| Crystal | Symmetry | Method | Cell volume per atom [A^3/atom] | expt. |
|---|---|---|---|---|
| Sn3Ge3N8 | #174 | PET-OMat-S (machine-learned potential) | 14.7 | - |
| Si3C2Sn | #8 | rev-vdW-DF2 | 16.3 | - |
| In3AlP3Sb | #25 | GFN1-xTB (tight binding) | 26.4 | - |
| YBr | P-3m1 | rVV10 | 30.7 | - |
| Bi2Sb2SeSTe4 | Cm | r2SCAN meta-GGA | 33.4 | - |
| cuprite-type Ag2O | - | DFT (PBEsol) | 17.3 | volume = 17.50 Å³/atom (diffraction) |
| CaCl2-type CaBr2 | - | r2SCAN meta-GGA | 33.1 | volume = 32.74 Å³/atom (diffraction) |
| InScO3 | P63/mmc | MACE-MPA-0+D3(BJ) (machine-learned potential) | 12.9 | - |
| Al2S3 | #167 | DFT (PBE) | 17.5 | - |
| PdNiSi2 | #31 | DFT (PBEsol) | 13.2 | - |
| InAl3O6 | #146 | DFT (PBE) | 9.7 | - |
| AlB2-type ScB2 | #191 | PET-OMat-S (machine-learned potential) | 10.1 | volume = 10.08 Å³/atom (diffraction) |